Calculated properties

Task: estimate the HISS result for ordered Mo₀.₂₅W₀.₇₅S₂ (P6̄m2, No. 187).
Answer: calculated band gap 1.92 eV
Experiment gives Mo0.25W0.75S2 (alloy, P63/mmc) a band gap of 2.27 eV (1 layer, 300 K, scanning tunnelling spectroscopy).

Q: What does BEEF-vdW give for D019 TiAl₃?
A: The density of states within about 0.2 eV of the Fermi level is 0.624 states/eV per atom and the energy relative to the I4/mmm structure is 76.76 meV/atom.